Calculated properties

When SrLa3Co (Cmmm) is calculated with r²SCAN, the Co NQCC (absolute value) is 21.9 MHz and the max. NQR freq. (Co) is 4.43 MHz. When Li3P11 (Cm) is calculated with r2SCAN + spin-orbit coupling, the r2SCAN band gap with spin-orbit coupling is 1.32 eV. We ran r2SCAN+U on Zn4MnO5 (P3m1) and found that its K_0 is 142 GPa. When Sr2LaIn (P4mm) is calculated with r²SCAN, the average QTAIM charge of Sr is 0.81 e, the average QTAIM charge of La is 0.15 e and the average QTAIM charge of In is -1.77 e. We ran r²SCAN on BaPt5Au7 (Imm2) and found that its volume is 18.7 Å3/atom. When Li2TaN2F (Pmmn) is calculated with r²SCAN, the calculated E_g^dir (with SOC) is 2.12 eV. We ran r²SCAN on Y6SnP3S2 (C2/m) and found that its 4d-projected local density of states at the Fermi level per eV per yttrium atom is 0.37, its 5s-projected local density of states at the Fermi level per eV per tin atom is 0.003, its 5p-projected local density of states at the Fermi level per eV per tin atom is 0.43, its 3p-projected local density of states at the Fermi level per eV per phosphorus atom is 0.076 and its 3p-projected local density of states at the Fermi level per eV per sulfur atom is 0.049. When MoOF (P3m1) is calculated with r2SCAN+U+rVV10, the convex hull distance ΔE_hull is 191 meV atom⁻¹ and the theoretical density is 5.71 g/cm3. We ran r2SCAN+U on YMn4Am3O12 (Pm) and found that its net magnetization is 0.098 T and its DOS spin polarization at E_F is 14 %. We ran r²SCAN on Mg5Ga2Sn2 (Cmce) and found that its plasma frequency is 4.81 eV, its root mean square (RMS) electron velocity on the Fermi surface is 7.13 ×10⁵ m/s, its resistivity–mean free path product (ρλ) is 16.3 ×10⁻¹⁶ Ω m², its ω_p,min is 3.29 eV, its maximum plasma frequency is 5.44 eV and its electrical resistivity times electron mean free path (ρ·λ) for transport along the best axis is 13.2 ×10⁻¹⁶ Ω m². We ran r2SCAN+rVV10 on Ga2AmCl8 (P2/c) and found that its net magnetization is 0.28 T. We ran r²SCAN on SrMg2AuGe (I4mm) and found that its absorption cross section per particle volume (C_abs/V) for a small sphere immersed in water, 400 to 700 nm is 16 μm²/μm³ and its absorption cross section per particle volume (C_abs/V) for a small sphere immersed in water, 700 to 1350 nm is 7.8 μm²/μm³. We ran r2SCAN shifted to the HSE06 gap on Sr6NbO8 (Fm-3m) and found that its 589 nm absorption coefficient due to k-conserving transitions is 14 per μm and its photovoltaic efficiency limit of a 0.5 μm film from direct optical transitions is 24.4 %. When CaLaNiO4 (I4mm) is calculated with r2SCAN+U, the Ni atomic magnetic moment μ(Ni) is 1.15 μB. We ran r2SCAN+rVV10 on Cs2Cu2NpTe4 (C2/m) and found that its volume is 32.9 Å3/atom. When Eu2ScMoO6 (P21/c) is calculated with r2SCAN+U, the ρλ product along the least favorable axis is 146 ×10⁻¹⁶ Ω m² and the current spin polarization is 100 %. When Rh5PtIn6 (Cmmm) is calculated with r²SCAN, the formation energy from the elements is -0.51 eV per atom. We ran r²SCAN on PdAuGa2 (C2/m) and found that its principal EFG component V_zz at the Pd site is -9.10 ×10²¹ V/m², its η_Q(Pd) is 0.60, its Pd NQCC (absolute value) is 145 MHz, its max. NQR freq. (Pd) is 41.1 MHz, its principal EFG component V_zz at the Ga site is -5.25 ×10²¹ V/m² and its η_Q(Ga) is 0.10. We ran r2SCAN+rVV10 on HgIn4Te3 (Pmn21) and found that its N(E_F) including spin-orbit coupling is 0.00 per eV per atom. We ran r²SCAN on aluminum oxide (Al2O3) (C2/m) and found that its bulk/shear modulus ratio is 2.57, its longitudinal elastic wave velocity (v_l) is 8.40 km/s, its shear sound velocity is 4.25 km/s, its average acoustic velocity is 4.76 km/s, its Debye temp. is 638 K and its lower limit of lattice thermal conductivity is 1.9 W m-1 K-1. Experimentally, Al2O3 (R-3c) has a transverse speed of sound of 6.373 km/s (polycrystal, 298 K, ultrasonic interferometry). Experimentally, Al2O3 (phase not stated) has a longitudinal speed of sound of 10810 m/s (ceramic, 99.9% pure, acoustic microscopy pulse echo) and a Debye temperature of 1000 K (single crystal, approximate value). When OsO2Br2 (I4/mmm) is calculated with r2SCAN+rVV10, the calculated bandgap is 0.00 eV. When Hf2Co3Ru (P63/mmc) is calculated with r²SCAN, the mean Hf Bader volume is 13.5 Å³, the mean Co Bader volume is 13.3 Å³ and the mean Ru Bader volume is 18.8 Å³. We ran r²SCAN on ScHfCu4 (P4/mmm) and found that its calculated band gap with SOC is 0.00 eV. We ran r2SCAN+U shifted to the HSE06 gap on Sr4CoNbO8 (Cmmm) and found that its long-wavelength refractive index is 2.06, its high-frequency dielectric constant ε_∞ is 4.24, its real refractive index (589 nm) is 2.11, its long-wavelength birefringence is 0.012, its optical anisotropy Δn (589 nm) is 0.016 and its ν_d is 26. When CsCoPO4 (P21/c) is calculated with r2SCAN+U, the convex hull distance ΔE_hull is 0.0 meV atom⁻¹ and the theoretical density is 4.04 g/cm3. When Sr3Au9Sn2 (Immm) is calculated with r²SCAN, the plasma frequency is 4.00 eV, the root mean square (RMS) electron velocity on the Fermi surface is 7.15 ×10⁵ m/s, the resistivity–mean free path product (ρλ) is 23.7 ×10⁻¹⁶ Ω m², the ω_p,min is 3.86 eV, the maximum plasma frequency is 4.26 eV and the electrical resistivity times electron mean free path (ρ·λ) for transport along the best axis is 21.0 ×10⁻¹⁶ Ω m². We ran r²SCAN on sodium niobate (NaNbO3) (Pnma) and found that its electron effective mass is 0.54 m0. When MgZn7Ga12 (R-3) is calculated with r²SCAN, the plasma frequency is 5.98 eV, the root mean square (RMS) electron velocity on the Fermi surface is 8.40 ×10⁵ m/s, the resistivity–mean free path product (ρλ) is 12.4 ×10⁻¹⁶ Ω m², the ω_p,min is 5.86 eV, the maximum plasma frequency is 6.04 eV and the electrical resistivity times electron mean free path (ρ·λ) for transport along the best axis is 12.1 ×10⁻¹⁶ Ω m². When cobalt(II) arsenate (Co3(AsO4)2) (P21/c) is calculated with r2SCAN+U shifted to the HSE06 gap, the absorption threshold for vertical transitions at α = 1 μm⁻¹ is 4.33 eV, the calculated excess of the optical onset over the energy gap is 0.74 eV, the absorption threshold for vertical transitions at α = 10 μm⁻¹ is 5.11 eV, the 589 nm absorption coefficient due to k-conserving transitions is 0.00 per μm and the photovoltaic efficiency limit of a 0.5 μm film from direct optical transitions is 0.0 %. When HfPdCuAl (P-6m2) is calculated with r²SCAN, the Cu NQCC (absolute value) is 3.11 MHz, the max. NQR freq. (Cu) is 1.56 MHz, the principal EFG component V_zz at the Al site is 3.67 ×10²¹ V/m², the η_Q(Al) is 0.00, the Al NQCC (absolute value) is 13.0 MHz and the max. NQR freq. (Al) is 3.91 MHz. We ran r²SCAN on Zr2Co2Ir (Immm) and found that its formation energy from the elements is -0.39 eV per atom. When Ba3MnHf2O9 (P-3m1) is calculated with r2SCAN+U, the net magnetization is 0.00 Bohr magnetons per atom.